Simulation summary

formula & space group & case & measured & functional & remark & result \\
\hline
SnPb4Se3Te2 & I4mm & - & - & PET-OMAD-S (machine-learned potential) & - & lowest zone-center optical phonon frequency (negative if imaginary) -61.89 1/cm \\
CoBaSe2O8 & R-3 & ↑↑ spin arrangement & - & r²SCAN & - & V/N 13.7 Å³/atom \\
Pd3Ba2O5 & Cmmm & at 10 gigapascals & - & PBEsol & - & V/N 14.1 Å³/atom \\
TlCs2Br3 & Immm & - & - & HSE06 & - & theoretical min. direct gap 4.660 eV \\
Sn2ZrS6 & - & sheet & - & HSE06 & - & electron affinity (EA) 5.45 eV \\
TaTi5 & P-62m & - & - & HSE06 & - & V/N 17.4 Å³/atom \\
CaInAsS & R3m & - & - & PBEsol & - & polycrystalline shear modulus in the Voigt-Reuss-Hill approximation 5.71 GPa; Hill-averaged Young's modulus 16.46 GPa; stiffness matrix element C11 70.74 GPa; stiffness matrix element C12 37.67 GPa; stiffness matrix element C13 32.25 GPa \\
PdZn6Co & P4/mmm & - & - & LDA & - & DOS near EF (about ±0.2 eV) 0.507 states/eV per atom \\
β-germanium(IV) nitride & - & - & - & HSE06 & - & average electron effective mass 0.27 m₀ \\
CdSn2O2I2 & C2/m & - & - & r2SCAN+rVV10 & - & bulk modulus K 27 GPa \\
ZnPb2Sn2Te5 & R3m & - & - & PBEsol & - & DOS near EF (about ±0.2 eV) 0.129 states/eV per atom \\
Ag3GeF7 & R3m & - & - & HSE06 & doubtful & harmonic average of the effective mass of holes over crystal directions 3.416 m₀ \\
Ta8Cr & I4/mmm & - & - & r²SCAN & - & V/N 17.3 Å³/atom \\
BaCaCu4O6 & Pmm2 & - & - & GAM & - & DOS near EF (about ±0.4 eV) 0.315 states/eV per atom \\
Ag2RuO2F4 & C2/m & - & - & SOGGA11-X & - & theoretical min. direct gap 3.844 eV; optical transition energy (median) 5.386 eV \\
TlNiGaF6 & P312 & - & - & HSE06 & - & net spin moment 0.22 Bohr magnetons per atom \\
Mo3VB4 & P-1 & - & - & PBEsol & - & DOS near EF (about ±0.4 eV) 0.509 states/eV per atom; polycrystalline shear modulus in the Voigt-Reuss-Hill approximation 181.4 GPa; Hill-averaged Young's modulus 457.2 GPa; maximum phonon frequency at Γ (simulation cell) 765.5 1/cm; energy relative to the ordered Pm structure 5.552 meV per atom; Poisson's ratio (Voigt–Reuss–Hill average) 0.260 \\
MnO2 (manganese dioxide) & Pnnm & - & MnO2 (P42/mnm): volume 9.26 Å³/atom (diffraction) & r²SCAN & - & V/N 9.2 Å³/atom \\
In2Au5Cu & Pmm2 & (010) plane strained biaxially by +1% & - & r²SCAN & doubtful: the k-mesh, or the interpolation on it, may be too coarse & DOS near EF (about ±0.2 eV) 0.298 states/eV per atom \\
Cu2CdGeS4 (copper cadmium germanium sulfide) & Pmn2_1 & at 12 gigapascals & Cu2CdGeS4 (Pmn21) at ambient pressure: volume 19.85 Å³/atom (diffraction) & PBEsol & - & V/N 17.3 Å³/atom \\
SnAuScS4 & Imma & - & - & r²SCAN & - & ΔHf -0.97 eV atom⁻¹ \\
Ba3ZnO4 & Amm2 & - & - & MACE-MPA-0 (machine-learned potential) & - & V/N 23.5 Å³/atom \\
Y5SiS4 & I4/m & - & - & PET-OMAD-S (machine-learned potential) & - & polycrystalline shear modulus in the Voigt-Reuss-Hill approximation 46.56 GPa; Hill-averaged Young's modulus 118.9 GPa; stiffness matrix element C11 188.4 GPa; stiffness matrix element C12 50.01 GPa; stiffness matrix element C13 26.18 GPa; stiffness matrix element C33 216.5 GPa \\
Pd2PtCoSi5 & P3m1 & -1.5% [0001] uniaxial strain & - & r²SCAN & - & DOS near EF (about ±0.2 eV) 0.365 states/eV per atom; strain-induced change in total energy 1.301 meV per atom; longitudinal stress in uniaxial tension (+) or compression (−) -1.797 GPa \\